Calculated properties

At the TM level, BC8 Si (-1.5% strain applied along the [110] axis) shows an E_strained − E_unstrained of 2.103 meV/atom and a uniaxial stress (tension positive) of -2.535 GPa. At the DFT (PBEsol) level, Cs2RbRhO6 (space group #225) (+2% isotropic strain within the (001) plane) shows a volume of 19.3 Å³/atom. According to PET-OMat-S (machine-learned potential), Ga7As6Sb (space group R3m) (+3% biaxial strain in the (0001) plane) has an E_strained − E_unstrained of 16.93 meV/atom and a direction-averaged in-plane stress σip (positive for tension) of 3.452 GPa. At the DFT (r2SCAN) level, SbGa3N4 (space group Cm) shows an avg. 1NN shell distance (Ga site) of 1.896 Å. At the SCAN+rVV10 level, ordered YAgZr0.5Ti0.5S4 (space group #12) shows a computed energy band gap of 0.43 eV. According to optB88-vdW, FeAuBi4 (space group #10) (remark: doubtful: it includes the strain energy of another functional's geometry) has a formation energy per atom of 0.26 eV/atom. At the hybrid DFT (HSE06) level, LaPtSbO6 (space group #149) (-0.8% isotropic strain within the (10-10) plane) shows a computed Eg (direct) of 4.326 eV, an E_strained − E_unstrained of 1.350 meV/atom and a direction-averaged in-plane stress σip (positive for tension) of -1.738 GPa. At the hybrid DFT (HSE06) level, TaW7 (space group C2/m) (+1.6% uniaxial strain along [100]) shows a DOS within ~0.2 eV of EF of 0.274 states/eV per atom, an E_strained − E_unstrained of 3.806 meV/atom and a uniaxial stress (tension positive) of 4.421 GPa. At the DFT (r2SCAN) level, NbPt2Ni (space group #139) (in the HfPt2Ni lattice) shows a net magnetization of 0.00 μB/atom. According to SOGGA11, MnNi2Zn (space group #166) (remark: not the ground state; doubtful: it includes the strain energy of another functional's geometry) has a formation energy per atom of -0.09 eV/atom. According to vdW-DF-cx, β-Co has a volume of 10.4 Å³/atom. In the lab, it shows a volume of 11.13 Å³/atom (291 K, diffraction). According to MACE-MPA-0 (machine-learned potential), SrZnSi (space group #187) (in the LaZnSi lattice) has a bulk elastic modulus of 62 GPa.